Relaxed structures from a DFT study of Mo on Pb's site in PbSe (Fm-3m)

They can include metastable forms and reference structures, such as a clean host or a free molecule. Learned potentials proposed many of the starting structures, and made any amorphous part.

A periodic cell (MoPb26Se27, charge +3, net moment 1 μB), relaxed in DD-RSH-CAM:
54
Lattice="9.2109 0 -9.2109 0 9.2109 -9.2109 9.2109 9.2109 0" pbc="T T T"
Se 9.189 9.211 -15.765
Se 12.287 12.27 -15.36
Se 15.379 15.37 -15.386
Pb 15.344 12.3 -15.35
Pb 12.296 15.33 -15.35
Se 9.198 6.151 -12.267
Se 6.147 9.208 -12.284
Pb 9.236 9.214 -12.305
Se 12.299 9.211 -12.302
Se 9.202 12.266 -12.264
Pb 12.29 12.299 -12.302
Se 15.354 12.26 -12.286
Pb 15.355 15.33 -12.288
Pb 9.226 15.371 -12.251
Se 12.256 15.369 -12.267
Se 9.214 2.642 -9.217
Pb 6.167 3.057 -9.21
Se 6.165 6.15 -9.233
Pb 9.222 6.161 -9.21
Se 12.258 6.154 -9.211
Se 2.673 9.211 -9.242
Pb 6.127 9.215 -9.193
Se 9.215 9.212 -9.216
Pb 12.302 9.21 -9.236
Se 15.754 9.211 -9.192
Se 6.167 12.268 -9.229
Pb 9.209 12.266 -9.224
Se 12.261 12.272 -9.206
Pb 6.178 15.372 -9.203
Pb 12.266 15.367 -9.221
Se 9.215 15.78 -9.217
Se 6.173 3.053 -6.17
Pb 9.207 3.053 -6.181
Se 3.072 6.161 -6.152
Se 9.225 6.157 -6.176
Pb 3.048 9.213 -6.176
Se 12.278 9.214 -6.155
Se 9.23 12.27 -6.173
Pb 9.215 15.366 -6.168
Pb 6.125 0.002 -6.123
Pb 3.08 3.094 -6.144
Pb 6.141 6.123 -6.13
Se 6.13 9.211 -6.137
Pb 9.199 9.21 -6.124
Pb 3.095 0 -3.097
Pb 0.008 3.058 -3.052
Se 3.05 3.053 -3.051
Pb 6.138 3.094 -3.083
Pb 3.087 6.123 -3.084
Se 6.139 6.152 -3.079
Pb 6.178 9.209 -3.041
Se 9.239 9.211 -2.683
Pb 3.042 3.051 -0.018
Mo 9.212 9.212 -0.012

A periodic cell (MoPb26Se27), relaxed in DD-RSH-CAM:
54
Lattice="9.2109 0 -9.2109 0 9.2109 -9.2109 9.2109 9.2109 0" pbc="T T T"
Se 9.286 9.241 -15.605
Se 12.351 12.282 -15.298
Se 15.425 15.37 -15.324
Pb 9.178 9.183 -12.44
Pb 12.226 12.271 -12.33
Pb 15.291 15.337 -12.349
Se 9.26 6.16 -12.228
Se 6.214 9.211 -12.226
Se 12.339 9.221 -12.217
Se 9.268 12.297 -12.225
Se 15.412 12.284 -12.242
Se 12.322 15.375 -12.221
Pb 12.195 3.054 -9.268
Pb 9.15 6.003 -9.294
Pb 5.999 9.196 -9.262
Pb 12.197 9.197 -9.271
Pb 9.145 12.125 -9.296
Pb 15.333 12.227 -9.295
Pb 12.185 15.335 -9.266
Se 9.287 2.671 -9.151
Se 6.228 6.156 -9.186
Se 12.334 6.181 -9.164
Mo 0.049 9.192 -9.199
Se 2.83 9.241 -9.162
Se 9.216 9.164 -9.215
Se 15.853 9.217 -9.179
Se 6.211 12.28 -9.181
Se 12.313 12.279 -9.158
Se 9.283 15.803 -9.161
Pb 9.161 3.038 -6.239
Pb 6.097 6.115 -6.205
Pb 12.238 6.121 -6.198
Pb 3.017 9.203 -6.203
Pb 9.166 9.173 -6.232
Pb 15.332 9.191 -6.228
Pb 6.103 12.268 -6.208
Pb 12.236 12.258 -6.2
Pb 9.166 15.332 -6.246
Se 6.209 3.067 -6.113
Se 3.141 6.167 -6.091
Se 9.278 6.173 -6.111
Se 6.23 9.211 -6.104
Se 12.36 9.219 -6.09
Se 9.287 12.282 -6.12
Pb 6.084 3.059 -3.144
Pb 3.03 6.115 -3.126
Pb 9.154 6.151 -3.093
Pb 6.112 9.198 -3.113
Pb 12.207 9.194 -3.108
Pb 9.146 12.236 -3.107
Se 3.119 3.072 -3.021
Se 6.196 6.14 -3.029
Se 9.262 9.27 -2.582
Pb 6.128 6.153 -0.07

A periodic cell (MoPb26Se27, net moment 4 μB), relaxed in DD-RSH-CAM:
54
Lattice="9.2109 0 -9.2109 0 9.2109 -9.2109 9.2109 9.2109 0" pbc="T T T"
Se 9.283 9.214 -15.647
Se 12.346 12.282 -15.307
Se 15.424 15.359 -15.342
Pb 15.297 15.334 -12.351
Pb 9.174 9.195 -12.348
Pb 12.228 12.276 -12.329
Se 15.389 12.273 -12.26
Se 9.234 6.145 -12.229
Se 6.198 9.203 -12.245
Se 12.31 9.213 -12.215
Se 9.236 12.262 -12.232
Se 12.308 15.363 -12.228
Pb 12.209 3.06 -9.258
Pb 9.167 6.11 -9.271
Pb 6.087 9.192 -9.263
Pb 12.259 9.198 -9.251
Pb 9.166 12.241 -9.272
Pb 15.345 12.244 -9.28
Pb 12.203 15.339 -9.255
Se 9.265 2.682 -9.174
Se 6.213 6.142 -9.207
Se 12.326 6.166 -9.165
Mo 0.049 9.21 -9.181
Se 2.795 9.217 -9.159
Se 9.225 9.196 -9.215
Se 15.775 9.199 -9.206
Se 6.207 12.258 -9.203
Se 12.323 12.27 -9.165
Se 9.261 15.752 -9.182
Pb 9.18 3.056 -6.228
Pb 6.107 6.12 -6.204
Pb 12.254 6.13 -6.183
Pb 3.055 9.201 -6.173
Pb 9.187 9.197 -6.177
Pb 15.345 9.198 -6.228
Pb 6.108 12.273 -6.206
Pb 12.249 12.268 -6.186
Pb 9.182 15.338 -6.236
Se 6.21 3.063 -6.13
Se 3.133 6.158 -6.098
Se 9.277 6.163 -6.113
Se 6.226 9.21 -6.131
Se 12.345 9.217 -6.095
Se 9.277 12.269 -6.115
Pb 6.084 3.057 -3.142
Pb 3.022 6.122 -3.119
Se 6.181 6.139 -3.051
Pb 9.164 6.138 -3.087
Pb 6.105 9.2 -3.119
Pb 12.211 9.202 -3.093
Pb 9.158 12.244 -3.092
Se 3.1 3.066 -3.019
Se 9.236 9.202 -2.668
Pb 6.139 6.136 -0.063
